Simulation summary

Calculations on hexagonal WSi<sub>2</sub> [P6<sub>2</sub>22] (ε<sub>biax</sub> = +0.8% in the (0001) plane) with GGA-PBE (remark: without LO-TO splitting) yield a highest zone-center phonon of 409 cm⁻¹. Measurements on WSi2 (I4/mmm) find a highest zone-centre phonon of 450 cm⁻¹ (film, Raman scattering).
Calculations on NbO2 [I41/amd] with GGA-PBE (remark: doubtful: it includes the strain energy of another functional's geometry) yield a formation energy of -2.48 eV per atom. Experiment gives NbO2 (I41/a) a formation enthalpy of -796.2 kJ/mol (298 K).
Calculations on Hf3Ni2Si3 [Cmcm] with WC yield a density of states within about 0.4 eV of the Fermi level of 0.503 states/eV per atom.
Calculations on SnSi<sub>2</sub>Ge<sub>3</sub> [I-4m2] (ε<sub>biax</sub> = -1.5% in the (001) plane) with GGA-PBE yield an energy relative to the unstrained cell of 4.247 meV/atom and a mean in-plane stress, positive in tension of -1.894 GPa.
With GGA-PBEsol, we obtain for LiAuI<sub>2</sub> [R3m] a shear modulus (Hill average) of 5.75 GPa, a Young's modulus (Hill average) of 16.00 GPa, an elastic constant C11 of 40.54 GPa, an elastic constant C12 of 27.15 GPa and an elastic constant C13 of 16.71 GPa.
With GGA-PBEsol, we obtain for CuFeNi6 [Cmmm] a density of states within about 0.4 eV of the Fermi level of 1.019 states/eV per atom, a spin polarisation near the Fermi level of -50.00 % and a largest spin moment on one atom of 2.717 μB.
Calculations on NbTiZrN<sub>3</sub> [Imm2] (ε<sub>biax</sub> = +0.8% in the (001) plane) with GGA-PBE yield a density of states within about 0.2 eV of the Fermi level of 0.415 states/eV per atom, an energy relative to the unstrained cell of 2.017 meV/atom and a mean in-plane stress, positive in tension of 3.826 GPa.
With GGA-PBE, we obtain for Cu<sub>4</sub>ZrLu<sub>2</sub>Ca [R-3m] (-0.75% strain applied along the [0001] axis) a density of states within about 0.2 eV of the Fermi level of 0.772 states/eV per atom, an energy relative to the unstrained cell of 0.371 meV/atom and a uniaxial stress, positive in tension of -0.583 GPa.
With GGA-PBEsol, we obtain for NbTa<sub>2</sub>PO<sub>10</sub> [Pmm2] a lattice constant a of 3.647 Å, a lattice constant b of 7.245 Å, a lattice constant c of 6.033 Å, a density of 6.726 g/cm³ and a mean distance to the nearest neighbour of 1.802 Å.
With GGA-PBE, we obtain for IrWO5 [Amm2] (-1% uniaxial strain along [010]) a density of states within about 0.2 eV of the Fermi level of 0.236 states/eV per atom.
With MACE-MPA-0 (machine-learned potential), we obtain for MoIrO<sub>5</sub> [Amm2] (ε<sub>biax</sub> = +2.4% in the (001) plane) an energy relative to the unstrained cell of 18.62 meV/atom and a mean in-plane stress, positive in tension of 8.687 GPa.
With GGA-PBE, we obtain for MoSTe [R3m] (1 GPa) (remark: doubtful: the gap is so narrow that the bands may be inverted) a hole mass (harmonic mean over directions) of 0.808 m_e.
With HSE, we obtain for a 2D sheet of SnZrS<sub>4</sub> (lattice parameters set to ZrSnSe<sub>4</sub> values) an ionization energy of 7.39 eV.
With PET-OMat-S (machine-learned potential), we obtain for TiSiC<sub>2</sub> [Cm] (ε<sub>biax</sub> = +1.2% in the (001) plane) an energy relative to the unstrained cell of 3.353 meV/atom and a mean in-plane stress, positive in tension of 3.760 GPa.
Calculations on Co<sub>9</sub>NbTaTi [P4mm] with MS2 yield a density of states within about 0.4 eV of the Fermi level of 0.619 states/eV per atom.
Calculations on ordered CdSe<sub>0.2</sub>Te<sub>0.8</sub> [I4/mmm] (4 GPa) with r²SCAN yield a density of states within about 0.2 eV of the Fermi level of 0.339 states/eV per atom.